DFT results

intermetallic BaSr2Ca3 (P4/mmm)
functional: HSE06
volume per atom: 52 A^3/atom

intermetallic Hf5Fe4Au (P4/mmm)
functional: r2SCAN
volume per atom: 16 A^3/atom

TaNbN2 (P-3m1)
functional: r2SCAN
volume per atom: 11 A^3/atom

Y2Ag4In3 (P-3m1)
functional: SevenNet-l3i5 (machine-learned potential)
volume per atom: 22 A^3/atom

Ta8SeS3 (I4mm)
functional: rev-vdW-DF2
volume per atom: 18 A^3/atom

SrHg4Ge3 (P4/mmm)
functional: MS-PBEl
volume per atom: 24 A^3/atom

gold germanide Au4Ge (P4/nbm)
functional: PBEsol
volume per atom: 18 A^3/atom

Fe6GaTl (P4/mmm)
functional: r2SCAN
volume per atom: 13 A^3/atom

intermetallic Mo3Ir2 (P4/mmm)
functional: r2SCAN
volume per atom: 15 A^3/atom

La2PdZnSb2O2 (P-4m2)
functional: r2SCAN
volume per atom: 21 A^3/atom

VMo3SSe7 (Pm)
functional: r2SCAN+D3(BJ)
volume per atom: 20 A^3/atom

intermetallic ScZrBi (I4/mmm), -4.5% biaxial strain in the (110) plane
functional: vdW-DF2
volume per atom: 25 A^3/atom

hafnium iridium antimonide HfIrSb (P42/mmc)
functional: r2SCAN
volume per atom: 21 A^3/atom

C6H16O14 (P-1), at 0.5 GPa
functional: r2SCAN+D3(BJ)
volume per atom: 7 A^3/atom
lab value: C6H16O14 (P-1) at ambient pressure: volume = 7.50 Å³/atom (295 K, diffraction)

arsenious oxide (R3m), -1% uniaxial strain along [1-100]
functional: HSE06+D3
volume per atom: 18 A^3/atom
lab value: unstrained As2O3 (P21/c): volume = 15.30 Å³/atom (diffraction)

MnLi2SiTe4 (I-42m)
functional: PET-OMat-S (machine-learned potential)
volume per atom: 30 A^3/atom

CaAgBi (P63mc)
functional: r2SCAN+SOC
volume per atom: 27 A^3/atom

Cd3PbS3Se (P4/mmm)
functional: LAK
volume per atom: 24 A^3/atom

scandium uranium cobalt germanide Sc3UCo6Ge2 (P3m1), +2% biaxial strain in the (0001) plane
functional: PET-OMat-S (machine-learned potential)
volume per atom: 15 A^3/atom

nickel palladium germanide Ni2Pd4Ge3 (Amm2), -1% biaxial strain in the (001) plane
functional: MACE-MPA-0 (machine-learned potential)
volume per atom: 14 A^3/atom

Sr (Im-3m), +1.5% biaxial strain in the (111) plane
functional: r2SCAN+rVV10
volume per atom: 56 A^3/atom
lab value: unstrained Sr (Fm-3m): volume = 56.32 Å³/atom (diffraction)

C2N4O4Te3 (C2/c), at 3 GPa
functional: rVV10
remark: doubtful: the cell isn't fully relaxed
volume per atom: 15 A^3/atom

In2Al4As3P3 (P3m1)
functional: PET-OMAD-S (machine-learned potential)
volume per atom: 23 A^3/atom

Hf3NbC2N2 (R-3m)
functional: PBEsol
volume per atom: 11 A^3/atom